Q: What does PBE give for O3PdSr2 (#71)?
A: The lattice parameter along the a axis is 3.586 angstrom, the lattice constant b is 4.032 angstrom, the cell parameter along the c axis is 12.89 angstrom, the crystal density is 5.876 g/cm^3, the average nearest-neighbor distance is 2.189 angstrom and the shortest center-to-vertex distance in the O coordination polyhedron is 2.016 angstrom.
As measured, it has a = 3.531 Å (295 K, powder X-ray diffraction, on the paper's own axes) and a density of 6.06 g/cm³ (X-ray density, X-ray powder diffraction).

Q: What does HSE06@PBE give for rutile germanium dioxide (#136) (-3% biaxial strain in the (001) plane, other dimensions held)?
A: The calculated energy band gap is 3.7 eV.
Experimentally, unstrained GeO2 (rutile, P42/mnm) has a band gap of 4.68 eV.

Task: estimate the PBEsol result for As4BaFe4K (#12) (+2.25% biaxial strain in the (100) plane, other dimensions held).
Answer: average nearest-neighbor distance 2.530 angstrom, shortest center-to-vertex distance in the As coordination polyhedron 2.305 angstrom and longest center-to-vertex distance in the As coordination polyhedron 2.351 angstrom

Q: What does PBEsol give for CrPbSTe (#160) (remark: not the ground state)?
A: The magnetization M is 0.7 μB per atom.

Q: What does PBEsol give for CdS2SeZn2 (#119) (+2% uniaxial strain along [100], other dimensions held)?
A: The lowest zone-centre optic mode frequency (negative when imaginary) is 61.10 cm-1.

Task: estimate the PBEsol result for CaFeLa2O6 (#148) (+1% uniaxial strain along [0001]).
Answer: average transverse strain -0.278 %

Task: estimate the PBEsol result for a nanosheet of PTe2TiZr (+4.8% uniaxial strain in its plane, at right angles to a shortest lattice vector).
Answer: average nearest-neighbor distance 2.641 angstrom, distance between the outermost atomic planes 6.370 angstrom, shortest center-to-vertex distance in the Ti coordination polyhedron 2.482 angstrom, longest center-to-vertex distance in the Ti coordination polyhedron 2.822 angstrom and in-plane lateral strain -1.271 %

Q: What does r2SCAN+rVV10 give for NbO8Ti2Zr (#2)?
A: The magnetization M is 0.1 μB per atom.

Q: What does LDA give for silicon carbide (SiC) (#194) (-1% uniaxial strain along [11-20])?
A: The cell volume per atom is 8 Å³ per atom.
Experiment gives unstrained SiC (24-layer polytype, R3m) a volume of 10.37 Å³/atom (diffraction).

Task: estimate the SevenNet-l3i5 (machine-learned potential) result for bcc rubidium.
Answer: structural energy difference relative to the I41/amd form 0.000 meV per atom

Task: estimate the PBEsol result for GeO6Si2 (#5).
Answer: calculated direct band gap 4.904 eV

Q: What does RPBE give for InLa2Ru6Si3 (#25) (+3% uniaxial strain along [001], other dimensions held)?
A: The calculated energy band gap is 0.0 eV.

Task: estimate the PBEsol result for HgLu2S4 (#227).
Answer: ΔE_f -1.6 eV per atom

Q: What does PBEsol give for CoPd3Ni2Si3 (P3m1)?
A: The cell volume per atom is 14 Å³ per atom.

Q: What does GW (G₀W₀@PBE) give for BaHfO6SnSr (#216) (+1.5% uniaxial strain along [110])?
A: The calculated direct band gap is 5.632 eV.

Q: What does PBE give for Ti3P2Se3 (P-62m)?
A: The ΔE_f is -0.7 eV per atom.

Q: What does PBEsol give for HfNbS8Zr2 (#25)?
A: The crystal density is 4.247 g/cm^3, the average nearest-neighbor distance is 2.498 angstrom, the lattice parameter along the a axis is 3.531 angstrom, the lattice constant b is 6.306 angstrom, the cell parameter along the c axis is 12.47 angstrom and the average nearest-neighbor distance at the 8-coordinate Nb site is 2.744 angstrom.

Q: What does GFN1-xTB (tight binding) give for Si7Sn (#156) (remark: doubtful: the gap is so narrow that the bands may be crossed or inverted)?
A: The calculated direct band gap is 0.391 eV.

Task: estimate the PBE result for η2-AlCu (#12) (+4.5% uniaxial strain along [001], other dimensions held).
Answer: density of states within about 0.2 eV of the Fermi energy 0.222 states/eV per atom, strain energy E_s 15.92 meV per atom and uniaxial stress σ (positive in tension) 7.620 GPa

Q: What does PBEsol give for a nanosheet of AsSSbTe2?
A: The hole eff. mass (directional harmonic avg.) is 0.549 m_0.

Task: estimate the SevenNet-l3i5 (machine-learned potential) result for BiHf2NaO6 (#225).
Answer: lowest zone-centre optic mode frequency (negative when imaginary) -266.8 cm-1

Q: What does rVV10 give for B3InN4 (#38)?
A: The cell volume per atom is 12 Å³ per atom.

Q: What does PBEsol give for Rb2GeSe3 (C2/m) (-1.5% biaxial strain in the (001) plane)?
A: The longest center-to-vertex distance in the Ge coordination polyhedron is 2.440 angstrom and the lattice strain perpendicular to the (001) planes is 0.965 %.

Q: What does HSE06 give for Hf3N4 (Fd-3m)?
A: The calculated energy band gap is 1.9 eV.
When Hf3N4 (I-43d) is measured, the band gap is 2.05 eV (soft X-ray absorption and emission spectroscopy).